DFT results

formula  space group  system  method  remark  theoretical band gap [eV]  lab value
Ca₃Cu₄Si₂  C2/m  (0 1 0) surface plane, 4.0 Å film  r2SCAN  -  0.0  -
MnNi₂Al₃  P4/mmm  (1 1 0) surface plane, 5.9 Å film  PBEsol+DMFT  -  0.0  -
CdZn3Se2Te2  Cm  -  HISS  -  1.8  -
CuNb₂Sb₃  P4̄m2  -  PBEsol  -  0.0  -
CSn₂Pb  Pmn2₁  -  HSE06  -  0.0  -
La₆PAs₅  C2/m  -  HSE06  doubtful: the gap is so narrow that the bands may be crossed or inverted  0.0  -
BaInGe  P3m1  (112̄0) surface plane, 11.4 Å film  HSE06  -  0.0  -
PdAuAg₄  C2/m  (1 0 0) surface plane, 12.8 Å film  AM05  -  0.0  -
HfTaGe  P4/nmm  (0 0 1) surface plane, 22.2 Å film  HSE06  -  0.0  -
Cd₂Zn₃S₂Te₃  Cm  -  TASK  -  1.3  -
MgZn₃Ge₂O₈  R3̄m  -  evGW0@r2SCAN  -  4.3  -
FrGaS₂  C2/c  (0 0 1) surface plane, 8.2 Å film  HSE06  -  3.6  -
Ni₂CuAl₅  P2  -  PBEsol  -  0.0  -
Bi₅Se₈  F4̄3m  (0 0 1) surface plane, 6.0 Å film  LDA  -  0.0  -
SrCaSn  F4̄3m  (1 1 0) surface plane, 16.3 Å film  HSEsol  -  0.8  -
RuRhPtAl₃  Amm2  (0 1 0) surface plane, 4.2 Å film  mBEEF  -  0.0  -
chalcopyrite AGS  I4̄2d  -  PBEsol  -  1.0  band gap = 2.73 eV
CaAuIn₂  Cmcm  -  HISS+SOC  -  0.0  band gap = 0 eV (metallic, no gap)
Y₃AsSb₂  Fmmm  -  LDA  -  0.0  -
Ru₂AuAl₃  P4/mmm  (1 1 0) surface plane, 10.9 Å film  r2SCAN+SOC  -  0.0  -
Ta₂Mo  C2/m  (1 0 0) surface plane, 8.0 Å film  HSE06  -  0.0  -
Ru₃PtGa₄  R3̄m  (101̄0) surface plane, 6.1 Å film  HSE06  -  0.0  -
TiPd₂O₆  P3̄1m  -  HSE06  -  2.2  -
In4GaAs4Sb  I-4m2  (100) surface, 6.5 Å film  PBEsol  -  0.0  -
BaPd₂Ge  R3̄m  (101̄0) surface plane, 12.6 Å film  PBEsol  -  0.0  -
RaFAt  P4/nmm  (1 0 0) surface plane, 9.6 Å film  HISS  -  3.9  -
MnAl₂Ge  Cmcm  (0 0 1) surface plane, 7.9 Å film  PBEsol+DMFT  -  0.0  -
Cu₂MnSiS₄  I4̄2m  -  PBEsol  -  0.4  -
K₂InCl₃  Immm  -  N12-SX  -  4.1  -
Y₃Cu₄Zn₂  C2/m  (1 1 0) surface plane, 15.5 Å film  HISS  -  0.0  -
Ca₄In₂O  I4₁/amd  (0 0 1) surface plane, 13.7 Å film  LDA  -  0.0  -
Ag2SnSSe2  Cmc21  (010) surface, 3.6 Å film  PBEsol  -  0.8  -